{"compound": "TaTe2", "space_group": "Fmm2", "measured": "TaTe2 (C2/m): volume 26.32 Å³/atom (diffraction)", "method": "HSE06+D3(BJ)", "V/N [A^3/atom]": 24.8}
{"compound": "NiVO4", "space_group": "Imma, No. 74", "system": "(001) plane strained biaxially by -2.4%", "method": "PBEsol", "remark": "doubtful", "V/N [A^3/atom]": 9.1}
{"compound": "NaCuIn2Se4", "space_group": "C2", "method": "SevenNet-0+D3(BJ) (machine-learned potential)", "V/N [A^3/atom]": 27.1}
{"compound": "LaTlInBiSe4", "space_group": "P2/m", "method": "r2SCAN0", "V/N [A^3/atom]": 30.9}
{"compound": "Mg2Y3Al", "space_group": "P-3m1", "method": "PBEsol", "V/N [A^3/atom]": 25.0}
{"compound": "SnSiO4", "space_group": "P312", "system": "P312 order with 88% unlike pairs", "method": "PBEsol", "V/N [A^3/atom]": 19.3}
{"compound": "Mn6NO", "space_group": "R-3, No. 148", "method": "SevenNet-l3i5 (machine-learned potential)", "remark": "not the ground state", "V/N [A^3/atom]": 11.7}
{"compound": "Sc2S3", "space_group": "Fddd, No. 70", "system": "+0.8% axial strain in the [001] direction", "method": "SevenNet-l3i5 (machine-learned potential)", "V/N [A^3/atom]": 21.6}
{"compound": "ZnAl2SnO6", "space_group": "R3", "system": "R3 order with 23% unlike pairs", "method": "PBEsol", "V/N [A^3/atom]": 9.9}
{"compound": "Pt5CuAl4", "space_group": "P4/mmm, No. 123", "method": "HSE06", "V/N [A^3/atom]": 14.2}
{"compound": "CdS", "space_group": "R3m, No. 160", "measured": "CdS (F-43m): volume 24.81 Å³/atom (diffraction)", "method": "PET-OMat-S (machine-learned potential)", "V/N [A^3/atom]": 26.2}
{"compound": "PtCuPTe2", "space_group": "Cmc21", "system": "+2% biaxial strain in the (100) plane", "method": "r²SCAN", "V/N [A^3/atom]": 22.1}
{"compound": "Sb2AsTe", "space_group": "C2/m", "system": "P2/m order with 50% unlike pairs", "method": "PET-MAD-S 1.6 (machine-learned potential)", "V/N [A^3/atom]": 27.7}
{"compound": "CuPtCo2O4", "space_group": "P2/c, No. 13", "system": "at 6 GPa", "method": "MACE-MPA-0 (machine-learned potential)", "V/N [A^3/atom]": 10.2}
{"compound": "InAlS3", "space_group": "P6_3/mmc, No. 194", "system": "(10-10) plane strained biaxially by +2%", "method": "PET-MAD-S 1.6 (machine-learned potential)", "V/N [A^3/atom]": 21.0}
{"compound": "In3GaPAs3", "space_group": "P3m1, No. 156", "system": "(0001) plane strained biaxially by +1.5%", "method": "MACE-MPA-0+D3(BJ) (machine-learned potential)", "V/N [A^3/atom]": 27.2}
{"compound": "TiMo2", "space_group": "Fd-3m", "method": "PBEsol", "V/N [A^3/atom]": 16.5}
{"compound": "ScTi2VO6", "space_group": "R3", "system": "R3 order with 25% unlike pairs", "method": "PBEsol", "remark": "doubtful", "V/N [A^3/atom]": 10.4}
{"compound": "Mo3CrN4", "space_group": "R-3m", "method": "SevenNet-l3i5 (machine-learned potential)", "V/N [A^3/atom]": 10.0}
{"compound": "SnCd3Se4", "space_group": "I4/mmm, No. 139", "system": "(001) plane strained biaxially by -3%", "method": "PET-MAD-S 1.6 (machine-learned potential)", "V/N [A^3/atom]": 23.0}
{"compound": "YbPdAs", "space_group": "P-62m, No. 189", "system": "at 2 GPa", "method": "r²SCAN", "remark": "doubtful: the pseudopotential, basis or grid may have caused an error", "V/N [A^3/atom]": 18.5}
{"compound": "PbSnTeSe", "space_group": "Pmm2", "method": "HSE06", "V/N [A^3/atom]": 31.5}
{"compound": "δ′-Ti2N", "system": "(110) plane strained biaxially by +0.75%", "measured": "unstrained Ti2N (I41/amd): volume 12.58 Å³/atom (diffraction)", "method": "GFN1-xTB (tight binding)", "V/N [A^3/atom]": 12.3}
{"compound": "Ti2CoIrGe2", "space_group": "Pmc2_1, No. 26", "method": "PET-OMat-S (machine-learned potential)", "V/N [A^3/atom]": 14.7}
{"compound": "Ge3Sn4C3", "space_group": "R3m, No. 160", "system": "at 2.5 GPa", "method": "r²SCAN", "V/N [A^3/atom]": 18.6}
{"compound": "C20H8I2Mn2O8S2", "space_group": "P-1, No. 2", "method": "rVV10", "V/N [A^3/atom]": 13.7}
{"compound": "BaSrCrSnO6", "space_group": "F-43m", "system": "-3% biaxial strain in the (001) plane", "method": "PBEsol", "V/N [A^3/atom]": 12.0}
{"compound": "CaO2", "space_group": "I4/mmm, No. 139", "system": "at 12 GPa", "method": "AM05", "V/N [A^3/atom]": 10.8}
{"compound": "Ba2Ag2Bi2Se3S3", "space_group": "Pm, No. 6", "method": "MACE-MPA-0 (machine-learned potential)", "V/N [A^3/atom]": 28.7}
{"compound": "NiSe2", "space_group": "C2/m, No. 12", "system": "(001) plane strained biaxially by +2.4%", "measured": "unstrained NiSe2 (Pa-3): volume 17.67 Å³/atom (diffraction)", "method": "PBEsol", "V/N [A^3/atom]": 17.6}
{"compound": "ZnAlSbS", "space_group": "R3m, No. 160", "method": "r²SCAN", "V/N [A^3/atom]": 24.7}
{"compound": "Ba3Hg4Ge2", "space_group": "C2/m", "method": "r²SCAN", "V/N [A^3/atom]": 31.1}